Computed values

Al4GaNP4 (Imm2), +2% uniaxial strain along [001] / PBEsol+D3(BJ) / hole effective mass (harmonic mean over directions) 0.427 mₑ
Mn₃V₅ (P4/mmm) / PET-OMat-S (machine-learned potential) / E_f -0.26 eV atom⁻¹
CrO₈SiY₂ (I4̄) / mTASK / E_onset (α = 10 μm⁻¹) 2.315 eV / reflectance at 589 nm 17.08 % / index of refraction n for 589 nm light 2.379 / absorption index k at 589 nm 0.243 / index of refraction n for 193 nm light 1.855 / absorption index k at 193 nm 0.613
Mg₂MoO₆Sc (C2/m) / PBEsol+DMFT / largest long-lived d-shell local moment in the paramagnetic state 0.830 Bohr magnetons / maximum instantaneous local moment of a d shell 1.632 Bohr magnetons
GaInLa₄N₂ (P6̄m2) / DFT-LDA / density of states within about 0.2 eV of the Fermi energy 1.068 states/eV per atom
AuCoS₂ (P6₃/mmc) / MACE-MPA-0 (machine-learned potential) / elastic stiffness coefficient c44 21.20 GPa / Poisson's ratio (Voigt–Reuss–Hill average) 0.352 / aggregate compressional wave velocity VP 4.131 km s⁻¹ / shear sound speed (polycrystalline) 1.974 km s⁻¹ / elastic-constant Debye temperature TD 256.1 K
SnTe, two-dimensional crystal / r2SCAN meta-GGA / ionization potential 4.18 eV
Cs₃MnO₄ (I4̄2m), on the lattice of Cs3ReO4 / mTASK (remark: doubtful) / average electron effective mass 6.51 mₑ
Hf₃NbO₈ (Cmmm), +2% uniaxial strain along [001], other dimensions held / DFT (PBEsol) / ΔE vs. the undeformed cell 5.054 meV per atom / uniaxial stress σ (positive in tension) 7.706 GPa
B₂CoFe (Amm2), +3% biaxial strain in the (100) plane / DFT (PBEsol) (remark: doubtful: a reported test of magnetic order or of stability may not show what is said of it) / net spin moment 0.23 μ_B/atom
C₅H₅FBrN (P2₁/m) / DFT-LDA (remark: doubtful) / hole effective mass (harmonic mean over directions) 2.854 mₑ
GaHNaP (P6₃mc) / SevenNet-l3i5 (machine-learned potential) / Hill-averaged shear modulus GH 23.35 GPa / E_VRH 59.36 GPa / elastic stiffness coefficient c11 97.83 GPa / elastic stiffness coefficient c12 36.75 GPa / elastic stiffness coefficient c13 20.08 GPa / elastic stiffness coefficient c33 58.17 GPa
C26H34N4 (P-1) / HSE06+D3 / volume 8.1 Å³ per atom; vs lab value: volume = 8.30 Å³/atom (173 K, diffraction)
CoCu₂Mo (P4/mmm) / r2SCAN meta-GGA (remark: doubtful: it relaxed to a cell whose proportions differ from the given one's by over 8%) / net spin moment 0.83 μ_B/atom
Ge₂Sb₂Se₅ (Cm), +1.5% uniaxial strain along [100], other dimensions held / GW (G0W0 from HSE06) (remark: doubtful) / calculated minimum direct energy gap 0.329 eV
distorted-rutile NbO₂ (I4₁/a) / MACE-MPA-0 (machine-learned potential) / lowest Γ-point phonon frequency excluding acoustic modes (imaginary reported as negative) 68.07 cm^-1
CCuNO (P2₁/m), -0.75% biaxial strain in the (001) plane / evGW@r2SCAN / calculated minimum direct energy gap 5.438 eV
Co₂Hf₈MnNi (C222) / DFT (PBE) / maximum site-projected spin moment 0.000 Bohr magnetons
MoN₄Na₂Sn (I4̄) / HSE06 hybrid DFT / elastic stiffness coefficient c33 94.14 GPa / elastic stiffness coefficient c44 50.87 GPa / Poisson's ratio (Voigt–Reuss–Hill average) 0.284 / aggregate compressional wave velocity VP 5.357 km s⁻¹ / shear sound speed (polycrystalline) 2.944 km s⁻¹ / elastic-constant Debye temperature TD 392.2 K
AlCr₄Mo (F4̄3m) / PET-OMat-S (machine-learned potential) / Hill-averaged shear modulus GH 91.48 GPa / E_VRH 241.5 GPa / elastic stiffness coefficient c11 339.1 GPa / elastic stiffness coefficient c12 166.3 GPa / elastic stiffness coefficient c44 95.04 GPa / Poisson's ratio (Voigt–Reuss–Hill average) 0.320
CaNi₂O₄ (P2/c) / PBE+U / volume 11.5 Å³ per atom
AlCrHfRu (F4̄3m) / SevenNet-0 (machine-learned potential) / Hill-averaged shear modulus GH 40.46 GPa / E_VRH 113.1 GPa / elastic stiffness coefficient c11 224.8 GPa / elastic stiffness coefficient c12 163.1 GPa / elastic stiffness coefficient c44 48.52 GPa / Poisson's ratio (Voigt–Reuss–Hill average) 0.397
Se₄V₅ (I4/m), on the lattice of Cr5Se4 / r2SCAN meta-GGA / average nearest-neighbour interatomic distance 2.532 Å / mean first-shell distance ⟨R⟩ for the V site 2.568 Å
Nb5Te4 (I4/m), +3.38% shear strain between [001] and [100] / r2SCAN meta-GGA / average nearest-neighbour interatomic distance 2.806 Å / shortest Te nearest-neighbour distance 2.790 Å / maximum first-shell Te–neighbour separation r_max 3.019 Å